Computed values

- GaTeCl [Pnnm], sheet, 3 layers: PBE+D4 ionization potential 6.5 eV
- tungsten disulfide, N on the S site in a sheet, substitution level 1/24: DFT-PBEsol ionization potential 5.5 eV
- ordered W₀.₅Mo₀.₅O₃ [Pm, #6], two-dimensional (2D) nanosheet, 1-layer-thick film: DFT (r2SCAN) (remark: doubtful) ionization potential 8.6 eV
- Li2IrReO6 [R-3], (11-20) surface, 5.1 Å film: DFT (LDA) ionization potential 5.3 eV
- ordered Ga₀.₂Al₀.₈P(100) surface [Imm2, #44], 5.8 Å slab: revPBE+D3(BJ) ionization potential 5.5 eV
- bismuth antimonide(11-20) surface [R3m, #160], 13.3 Å slab: HSEsol ionization potential 4.7 eV
- Li₄AlTaO₆(010) surface [Amm2, #38], 15.5 Å slab: vdW-DF-C09 ionization potential 5.2 eV
- roquesite (copper indium sulfide), (110) surface plane, 9.9 Å slab: DFT (r2SCAN) ionization potential 5.2 eV [expt.: CuInS2 (I-42d): ionisation energy = 5.05 eV]
- ordered In₀.₂Ga₀.₈Sb(11-20) surface [R3m, #160], 8.8 Å slab: DFT-PBEsol ionization potential 4.6 eV
- yttria(0001) surface [R-3c, #167], 10.1 Å slab: r2SCAN+rVV10 ionization potential 3.8 eV
- Pb₄SnS₅(100) surface [I4/mmm, #139], 4.2 Å slab: DFT-PBE ionization potential 4.8 eV
- zinc-blende GaP [F-43m], (110) surface, 5.8 Å film: DFT-PBEsol ionization potential 5.4 eV [expt.: ionisation energy = 6.01 eV ((110) face)]
- ordered Cs₀.₅Rb₀.₅O(100) surface [Imm2, #44], 6.3 Å slab: DFT-PBEsol ionization potential 2.0 eV
- SnCdO₂, two-dimensional (2D) nanosheet: hybrid DFT (HSE06) (remark: doubtful) ionization potential 5.9 eV
- Sr₂MgH₆(10-10) surface [P-3m1, #164], 14.1 Å slab: PBE0@PBE ionization potential 3.8 eV
- rock-salt NaCl [Fm-3m], (110) surface, 18.1 Å film: DFT (r2SCAN) ionization potential 6.6 eV [expt.: NaCl (Fm-3m): ionisation energy = 9 eV]
- In2NP [P3m1], (11-20) surface, 7.8 Å film: PBE+D3 ionization potential 5.4 eV
- Sc₂InY₂N₅(010) surface [Immm, #71], 9.3 Å slab: DFT-PBEsol ionization potential 3.7 eV
- wurtzite CdS [P63mc], (11-20) surface, 8.3 Å film: PBEsol+D3 ionization potential 6.1 eV [expt.: CdS (P63mc): ionisation energy = 7.21 eV]
- cubic strontium chloride(110) surface, 22.0 Å slab: DFT-PBEsol ionization potential 6.2 eV
- 3R-molybdenum diselenide, two-dimensional (2D) nanosheet, 1-layer-thick film: r2SCAN+rVV10 ionization potential 5.5 eV
- Ga₂NP(11-20) surface [P3m1, #156], 7.1 Å slab: optB88-vdW ionization potential 5.6 eV
- In2Si2O7 [C2/m], (110) surface, 5.2 Å film: HSE06@PBE ionization potential 8.6 eV
- ordered SnS₀.₅Se₀.₅ [Pmc2₁, #26], two-dimensional (2D) nanosheet, 4-layer-thick film: DFT-PBE (remark: doubtful) ionization potential 4.6 eV